First-principles data

At the SevenNet-0 (machine-learned potential) level, Zn3Mg2SSe4 (space group No. 160) shows an energy of formation of -0.9 eV/atom. At the r2SCAN level, Bi3AuO6 (space group No. 10) shows a lowest optical phonon at the zone centre (negative if imaginary) of 23.07 cm⁻¹. At the PBEsol level, LiCsI2 (space group No. 129) (-1.5% uniaxial deformation along [001]) shows a lowest optical phonon at the zone centre (negative if imaginary) of 20.71 cm⁻¹, a mean electronic relative permittivity of 3.412, a long-wavelength refractive index (mean over directions) of 1.847 and a birefringence (extraordinary less ordinary index) of -0.037. At the LDA level, C2Si3 (space group Cm) shows a calculated band gap of 0.0 eV. According to PET-OMat-S (machine-learned potential), Hf2MnAu (space group P4/mmm) has a shear modulus (Hill average) of 46.87 GPa, a Young's modulus (Hill average) of 126.7 GPa, an elastic constant C11 of 226.3 GPa, an elastic constant C12 of 81.37 GPa, an elastic constant C13 of 117.6 GPa and an elastic constant C33 of 189.5 GPa. At the HSE12s level, Ta3TiRh4 (space group I4/mmm) (remark: without LO-TO splitting) shows a top optical phonon of 262 cm-1. According to HISS, GaNi4Fe3 (space group No. 123) (remark: doubtful: it relaxed to a cell whose proportions differ from the given one's by over 8%) has a volume of 12 Å³/atom. According to LDA, Pd5TiSi4 (space group No. 123) has a net moment of 0.0 μB/atom. At the WC level, Au2Rb2SeS3 (space group No. 38) (remark: doubtful) shows a hole mass (harmonic mean over directions) of 6.022 m_e. According to WC, AgRh2Y3 (space group No. 123) (under biaxial strain of +0.75% in the (001) plane) (remark: doubtful) has a density of states within about 0.2 eV of the Fermi level of 0.721 states/eV per atom and an energy relative to the unstrained cell of 0.515 meV/atom. At the LDA level, CuTa2 (space group No. 139) shows a density of states within about 0.2 eV of the Fermi level of 0.732 states/eV per atom and a mean Fermi velocity of 4.879 10⁵ m/s. According to PET-MAD-S 1.6 (machine-learned potential), HfZrNi4B4 (space group Cmmm) (+3.6% shear strain between [001] and [010]) (remark: without LO-TO splitting) has a top optical phonon of 562 cm-1. At the HSE12 level, AlBP2 (space group No. 156) shows a volume of 16 Å³/atom. According to HSE06, Cu7Si (space group No. 225) has an energy of formation of 0.0 eV/atom. According to HSE06, InCdVBr6 (space group P312) (on the lattice of InMnVBr6) has a density of states within about 0.2 eV of the Fermi level of 0.092 states/eV per atom, a spin polarisation near the Fermi level of -70.10 % and a largest spin moment on one atom of 2.627 μB. According to WC, PtCu2Ni (space group No. 123) (in the NiCu2In lattice) has a calculated band gap of 0.0 eV. At the HSE06 level, Al5As3P2 (space group R3m) shows a calculated smallest direct gap of 3.013 eV. According to PBEsol+DMFT, Cu2V4CN (space group No. 164) has a calculated band gap of 0.0 eV. At the PET-OMat-S (machine-learned potential) level, B2 VFe (under biaxial strain of -2% in the (001) plane) shows a volume of 12 Å³/atom. Experiment gives unstrained VFe (Pm-3m) a volume of 12.32 Å³/atom (diffraction). At the LDA level, AgCu3Br4 (space group No. 215) shows an energy of formation of -0.4 eV/atom. According to mBEEF, Pd2VCd (space group No. 123) has a density of states within about 0.2 eV of the Fermi level of 0.750 states/eV per atom and a mean Fermi velocity of 3.945 10⁵ m/s. According to HSE12s, ZnIn4Sb4S (space group R3m) has a volume of 32 Å³/atom. At the revTPSS level, CdMg5Te2SSe3 (space group No. 25) (remark: doubtful: it includes the strain energy of another functional's geometry) shows an energy of mixing from Mg5CdS3Se3 and Mg5CdTe3Se3 in the Pmm2 structure of 14.41 meV/atom. At the HSE03 level, CoWMo6 (space group C2/m) (remark: not the ground state) shows a calculated band gap of 0.0 eV.